AlAg3 intermetallic (Pm-3m), neutral missing Al atom (VAl), simulation box of 32 atoms / PBE+D3(BJ) (remark: doubtful) / density of states within about 0.4 eV of the Fermi level: 0.295 states/eV per atom
PdPt5Ge3 (palladium platinum germanide) (Amm2), (010) surface, thickness t = 11.8 Å / PBEsol / surface energy: 1.6 J/m2
Ga3AlO6 (gallium aluminum oxide) (R3) / PBEsol / lattice constant a: 4.940 Å / lattice constant c: 13.32 Å / density: 5.877 g/cm³ / mean distance to the nearest neighbour: 1.905 Å / mean distance from Ga to its 6 nearest neighbours: 2.002 Å
Si1 Sn1 Ti2 (Pmn2_1) / PBE / formation energy: -0.4 eV/atom
rhenium nitride tetrachloride (ReNCl4) (I4), neutral antisite Cl on the N sublattice (ClN), 24-atom host supercell, chemical potentials taken from the elemental phases / LDA / formation energy: -0.4 eV
Mo1 S1 Se1 (P-6m2), Mo-site vanadium (next to 6 S), 1 of 8 replaced / r2SCAN+D3(BJ) / lattice constant a: 3.240 Å / lattice constant c: 12.49 Å / mean distance from the doped site to its 6 nearest neighbours: 2.364 Å / change in volume per atom: -1.067 %
Mo1 Se2 Ta1 Te2 (P-6m2), Te-site Bi (BiTe), 1 of 8 replaced / rev-vdW-DF2 / substitution energy: 1.2 eV
VSnH (vanadium tin hydride) (P-6m2), (11-20) surface, thickness t = 4.9 Å / revPBE / work function: 3.4 eV
NbW4 (I4/mmm) / r2SCAN / lattice constant a: 3.192 Å / lattice constant c: 16.02 Å
rhombohedral graphite (carbon) / rev-vdW-DF2 / volume: 9 Å³/atom [measured: volume 8.74 Å³/atom (diffraction)]
NiIrSi2 (nickel iridium silicide) (Pmn2_1) / PET-OMat-S (machine-learned potential) / lowest optical phonon at the zone centre (negative if imaginary): 94.64 cm⁻¹
niobium trialuminide (NbAl3), slab cut parallel to the (100) plane, t ≈ 8 Å, outermost Al atoms replaced with Ga / PBEsol / density of states within about 0.2 eV of the Fermi level: 0.649 states/eV per atom
Hg1 Pb2 Se1 Sn1 Te3 (Pm) / LDA / energy of mixing from Pb3HgSeTe3 and Sn3HgSeTe3 in the Amm2 structure: -2.629 meV/atom
LaRh3B2 (lanthanum rhodium boride) (P6/mmm) / r2SCAN / lattice constant a: 5.490 Å / lattice constant c: 3.141 Å [measured: a = 5.486, c = 3.136 Å (hexagonal kagome-layered structure, powder X-ray diffraction refinement)]
Al3Sn intermetallic (I4/mmm), neutral missing Sn atom (VSn), in the aluminum-rich limit, using a cell of 32 atoms / r2SCAN (remark: doubtful) / formation energy: 0.4 eV
D022 vanadium trialuminide (I4/mmm), Al-site Ge (Ge_Al) (site 2 of 2), 1 of 27 replaced / PBE / substitution energy: 0.5 eV
InAlN2 (indium aluminum nitride) (Pna2_1), (100) surface, thickness t = 5.7 Å / PBEsol / surface energy: 1.6 J/m2
Ba1 Ca2 Mo2 O12 Sr3 (P-4m2) / r2SCAN / volume: 14 Å³/atom
MgZnSe2 (magnesium zinc selenide) (P6_3mc), (10-10) surface, thickness t = 10.8 Å / AM05 / electron affinity: 3.9 eV
D019 trititanium aluminide(0001) surface, thickness t = 9.2 Å / EAM (force field) / surface energy: 1.2 J/m2
P1 S3 Zn1 (C2/m), 2D slab, 2L / PBE+D3(BJ) / ionization potential: 6.0 eV
Ge1 Ni1 Pt1 Si1(010) surface (Pmc2_1), thickness t = 5.9 Å / MACE-MPA-0 (machine-learned potential) / surface energy: 1.4 J/m2
BaSrCd4As4 (barium strontium cadmium arsenide) (P-3m1), neutral antisite Cd on the As sublattice (CdAs) (4-fold site), simulation box of 30 atoms / PBEsol+D3(BJ) / calculated gap between filled and empty levels: 0.000 eV
Al1 F1 Hf1 N2 (P-6m2) / revPBE / calculated band gap: 2.0 eV